Simulation summary

Q: What does DFT (PBE) give for MnBaO₃ (P6₃mc, #186) (opposite spins on successive (0001) layers) (remark: doubtful: it includes the strain energy of another functional's geometry)?
A: The energy difference ΔE with respect to the ferromagnetically initialised state is -177.2 meV per Mn atom.

Task: estimate the DFT (PBE) result for TaBi₂KO₆ (P4mm, #99).
Answer: m_h* (harmonic average over directions) 1.255 m₀

Q: What does r2SCAN meta-GGA give for a 2D slab of TaZrMoSe₆ (remark: doubtful)?
A: The electron work function is 5.24 eV.

Q: What does MACE-MPA-0 (machine-learned potential) give for Cu₂As₂O₇ (C2/m, #12) (remark: not the ground state)?
A: The average volume per atom is 13.5 Å^3/atom.
When Cu2As2O7 (C2/c) is measured, the volume is 12.40 Å³/atom (293 K, diffraction).